Compound	Symmetry	System	Method	Remark	Result	measured
KCdI₂Br	P4/mmm	-	r2SCAN meta-GGA	-	volume 38.7 Å³/atom	-
HgZn4Se2Te3	R3m	-2.4% uniaxial strain along [11-20]	r2SCAN meta-GGA	-	lowest optical phonon at the zone centre (negative if imaginary) 17.75 cm⁻¹	-
Au3TaSe2Te2	Cmm2	-	DD-RSH-CAM	-	calculated band gap 1.69 eV	-
Y₄Ru₃In	P4/mmm	-	r2SCAN meta-GGA	-	calculated band gap 0.00 eV	-
Mg₂PAs₃	Cmc2₁	-	DFT (PBEsol)	-	calculated band gap 0.59 eV	-
In₆PSb₂As₃	C2	-	PET-MAD-S 1.6 (machine-learned potential)	-	bulk modulus 52 GPa	-
Pb₆ZnTe₇	I4/mmm	-	MACE-MPA-0 (machine-learned potential)	-	elastic constant C44 8.70 GPa; Poisson's ratio (Hill average) 0.257; longitudinal speed of sound in a polycrystal 2.613 km/s; transverse speed of sound in a polycrystal 1.495 km/s; elastic Debye temperature 152.2 K	-
Rb₂NbSeI₂Br₃	Fmm2	-	DFT (PBEsol)	-	calculated band gap 0.69 eV	-
rhombohedral double perovskite Ba₂BiSbO₆	-	at the lattice parameters of Sr₂BiSbO₆	PBEsol+U+D3(BJ)	-	lowest optical phonon at the zone centre (negative if imaginary) 58.24 cm⁻¹	-
KSrIrH₆	F4̄3m	-	AM05+SOC	-	calculated smallest direct gap 2.921 eV	-
FeGe₂	I4/mcm	-1.6% [001] uniaxial strain	DFT-LDA	-	net magnetic moment 0.36 μB/atom	-
AuPd₅As	P4/mmm	-	r2SCAN meta-GGA	-	resistivity from phonons at 300 K (in the basal plane) 7.786 μΩ cm; resistivity from phonons at 300 K (along c) 10.42 μΩ cm; electron-phonon coupling constant λ 0.199; electrons' mean free path at 300 K 14.71 nm	-
Ti₄WCu₃	P4/mmm	-	DFT (PBEsol)	-	volume 14.5 Å³/atom	-
VRuSi	P6₃/mmc	-	HSE06 hybrid DFT	-	volume 12.8 Å³/atom	-
GeSi7	Cm	-	HSE06 hybrid DFT	-	calculated band gap 1.09 eV	-
Ge₃Si	R3m	(0001) in-plane biaxial strain of +2%, no out-of-plane cell relaxation	rMS-RPBEl	-	energy relative to the unstrained cell 10.09 meV/atom; mean in-plane stress, positive in tension 3.566 GPa	-
KSrP	F4̄3m	-	DFT-LDA	-	lowest optical phonon at the zone centre (negative if imaginary) 136.1 cm⁻¹	-
Cs₃Ag₂Br	P4/mmm	at the lattice parameters of Cs₃Ag₂I	SCAN0	-	calculated band gap 1.39 eV	-
zinc-blende GaN	F-43m	+1.5% shear strain between [110] and [001]	r2SCAN meta-GGA	without LO-TO splitting	highest zone-center phonon frequency 551 cm-1	unstrained GaN (F-43m): highest zone-centre phonon 552 cm⁻¹
VCr3B2	Fmm2	+1.6% uniaxial strain along [001], other dimensions held	r2SCAN meta-GGA	-	calculated band gap 0.00 eV	-
L10 FePt	P4/mmm	P = 3 GPa	OFR2	-	calculated band gap 0.00 eV	-
Sc₃ZrCu₂	P4/mmm	-	DFT (PBEsol)	-	bulk modulus 88 GPa	-
Ti2TaMo3	Cmmm	-	r2SCAN+SOC	-	volume 16.0 Å³/atom	-
Ta₈Al	I4/mmm	+1% (001) biaxial strain	r2SCAN meta-GGA	without LO-TO splitting	highest zone-center phonon frequency 299 cm-1	-
Mg3NSb	Pm-3m	at 2 GPa	PBEsol0	-	volume 15.7 Å³/atom	-
Sr₂YAgTe₄	P2/m	-	r2SCAN meta-GGA	-	hole mass (harmonic mean over directions) 0.451 m_e	-
LaYNi8Ge2	Immm	-	r2SCAN-L	doubtful: it includes the strain energy of another functional's geometry	energy of mixing from LaNi4Ge and YNi4Ge in the Cmmm structure 1.655 meV/atom	-
CdHgZn₂Se₄	R3m	-	DFT (PBEsol)	-	volume 25.3 Å³/atom	-
half-Heusler TiPdGe	-	(110) in-plane biaxial strain of +1.5%, no out-of-plane cell relaxation	r2SCAN meta-GGA	without LO-TO splitting	highest zone-center phonon frequency 236 cm-1	-
SrMoO₄	P4/nbm	-	HSE06 hybrid DFT	-	calculated smallest direct gap 4.641 eV	-
Mg₃Y₆Cu₂Ni	Cmmm	-	DFT (PBEsol)	-	formation energy -0.18 eV/atom	-
LiSrCuF₆	P312	+2.25% [11̄00] uniaxial strain, lateral dimensions fixed	r2SCAN meta-GGA	-	lowest optical phonon at the zone centre (negative if imaginary) 86.28 cm⁻¹	-